{"compound": "TiNb2", "space_group": "No. 63", "system": "-1% biaxial strain in the (100) plane", "method": "HSE06", "density of states within about 0.2 eV of the Fermi level [states/eV per atom]": 1.010, "energy relative to the unstrained cell [meV/atom]": 2.809, "mean in-plane stress, positive in tension [GPa]": -2.409}
{"compound": "UNi2In", "space_group": "No. 225", "system": "+3.6% biaxial strain in the (001) plane", "method": "SevenNet-l3i5 (machine-learned potential)", "volume [Å³/atom]": 17.5}
{"compound": "BiCrBr6", "space_group": "No. 5", "method": "r2SCAN+rVV10", "volume [Å³/atom]": 31.1}
{"compound": "Ag2FeSnS4", "space_group": "No. 42", "system": "-1% biaxial strain in the (001) plane", "method": "PBEsol", "remark": "doubtful: the gap is so narrow that the bands may be crossed or inverted", "calculated band gap [eV]": 0.03}
{"compound": "MoAu2", "space_group": "No. 63", "method": "LDA", "remark": "doubtful: it includes the strain energy of another functional's geometry", "formation energy [eV/atom]": 0.25}
{"compound": "InAlPSb", "space_group": "No. 17", "method": "r²SCAN", "longitudinal speed of sound in a polycrystal [km/s]": 4.850, "transverse speed of sound in a polycrystal [km/s]": 2.708, "elastic Debye temperature [K]": 298.2}
{"compound": "MnPt4Cd3", "space_group": "No. 47", "method": "r²SCAN", "density [g/cm³]": 14.72, "mean distance to the nearest neighbour [Å]": 2.783, "lattice constant a [Å]": 3.764, "lattice constant b [Å]": 4.200, "lattice constant c [Å]": 8.369, "mean distance from the Cd site to its 12 nearest neighbours [Å]": 2.876}
{"compound": "Fe3Sn2", "space_group": "R-3m", "system": "at 6 GPa", "method": "mBEEF", "calculated band gap [eV]": 0.00}
{"compound": "Cu2NiSnO4", "space_group": "P2/m", "system": "spins parallel", "method": "r²SCAN", "largest spin moment on one atom [μB]": 1.634}
{"compound": "monoclinic AlNbO4", "space_group": "No. 12", "system": "+3% shear strain between [100] and [010]", "method": "r²SCAN", "energy relative to the unstrained cell [meV/atom]": 2.115, "shear stress [GPa]": 1.924}
{"compound": "Cu2Te", "space_group": "No. 63", "system": "+2% biaxial strain in the (010) plane, other dimensions held", "method": "LDA", "density of states within about 0.2 eV of the Fermi level [states/eV per atom]": 0.423}
{"compound": "Fe6InGa3Al2", "space_group": "No. 8", "method": "r²SCAN", "magnetic moment [μB/atom]": 1.24}
{"compound": "C4H4As8", "space_group": "P21/c", "method": "SevenNet-l3i5+D3(BJ) (machine-learned potential)", "remark": "doubtful: it relaxed to a cell whose proportions differ from the given one's by over 8%", "bulk modulus [GPa]": 25}
{"compound": "Pb2TiO4", "space_group": "No. 139", "system": "at 12 GPa", "method": "evGW0@PBEsol", "calculated band gap [eV]": 2.05}
{"compound": "Au2SiSe3", "space_group": "No. 36", "method": "HSE06", "remark": "doubtful: it relaxed to a cell whose proportions differ from the given one's by over 8%", "formation energy [eV/atom]": -0.29}
{"compound": "HfNi2Ru4Zn", "space_group": "No. 38", "system": "-2.25% biaxial strain in the (001) plane", "method": "PET-OMAD-S (machine-learned potential)", "volume [Å³/atom]": 13.2}
{"compound": "Ta11Cr", "space_group": "No. 65", "method": "MACE-MPA-0 (machine-learned potential)", "volume [Å³/atom]": 17.6}
{"compound": "Sr2AsBr", "space_group": "No. 166", "method": "BEEF-vdW", "hole mass (harmonic mean over directions) [m_e]": 0.670, "shear modulus (Hill average) [GPa]": 17.05, "Young's modulus (Hill average) [GPa]": 42.15, "elastic constant C11 [GPa]": 56.72, "elastic constant C12 [GPa]": 15.98}
{"compound": "GeF4", "space_group": "No. 15", "system": "+1% biaxial strain in the (010) plane", "method": "r2SCAN+D3(BJ)", "energy relative to the unstrained cell [meV/atom]": 0.216, "mean in-plane stress, positive in tension [GPa]": 0.240}
{"compound": "CeFeGa2", "space_group": "No. 63", "method": "MS0", "remark": "doubtful: it relaxed to a cell whose proportions differ from the given one's by over 8%", "volume [Å³/atom]": 17.6}
{"compound": "SbOBr", "space_group": "No. 129", "system": "+4.5% biaxial strain in the (001) plane", "method": "r2SCAN+D3(BJ)", "remark": "doubtful", "hole mass (harmonic mean over directions) [m_e]": 0.860}
{"compound": "Ti12CO3N2", "space_group": "No. 35", "system": "at 10 GPa", "method": "r²SCAN", "volume [Å³/atom]": 11.8}
{"compound": "C20H28F2O4", "space_group": "P21/c", "method": "rVV10", "density [g/cm³]": 1.371, "mean distance to the nearest neighbour [Å]": 1.181, "lattice constant c [Å]": 11.33, "β of the conventional cell [°]": 114.1, "mean distance from the F site to its first shell of neighbours [Å]": 1.373}
{"compound": "BaAu3Cu2", "space_group": "No. 191", "system": "on the lattice of BaPt3Cu2", "method": "HSEsol", "density of states within about 0.2 eV of the Fermi level [states/eV per atom]": 0.282, "shear modulus (Hill average) [GPa]": 52.25, "Young's modulus (Hill average) [GPa]": 141.1, "elastic constant C11 [GPa]": 231.2, "elastic constant C12 [GPa]": 122.0, "elastic constant C13 [GPa]": 118.9}
{"compound": "β-TaNO", "space_group": "No. 14", "system": "at 5 GPa", "method": "HSE06", "volume [Å³/atom]": 10.4, "measured": "TaNO (P21/c) at ambient pressure: volume = 10.76 Å³/atom (diffraction)"}
{"compound": "C2N2Te2", "space_group": "No. 19", "method": "rev-vdW-DF2", "density [g/cm³]": 3.674, "mean distance to the nearest neighbour [Å]": 1.475, "lattice constant a [Å]": 5.068, "lattice constant b [Å]": 6.510, "lattice constant c [Å]": 16.84, "mean distance from the Te site to its first shell of neighbours [Å]": 2.082}
{"compound": "MgGa2Se3Te", "space_group": "No. 1", "system": "P1 order with 50% unlike pairs", "method": "HSE06", "calculated band gap [eV]": 2.56}
{"compound": "Pb2SnZnS4", "space_group": "No. 123", "method": "r²SCAN", "formation energy [eV/atom]": -0.51}
{"compound": "Ba2NbIrO6", "space_group": "No. 225", "method": "DD-r2SCANH", "calculated smallest direct gap [eV]": 2.848}
{"compound": "Sr2BiTaO6", "space_group": "No. 225", "method": "r²SCAN", "remark": "doubtful: the cell is unstable against strain in DFT", "elastic constant C11 [GPa]": 297.6, "elastic constant C12 [GPa]": 67.82, "elastic constant C44 [GPa]": -245.9}
{"compound": "CoMoAs2", "space_group": "No. 194", "method": "HSE06", "density of states within about 0.2 eV of the Fermi level [states/eV per atom]": 0.362, "shear modulus (Hill average) [GPa]": 107.8, "Young's modulus (Hill average) [GPa]": 273.1, "elastic constant C11 [GPa]": 295.6, "elastic constant C12 [GPa]": 130.2, "elastic constant C13 [GPa]": 144.2}
{"compound": "Mn4Pd5", "space_group": "No. 139", "method": "PET-OMat-S (machine-learned potential)", "remark": "not the ground state", "bulk modulus [GPa]": 114}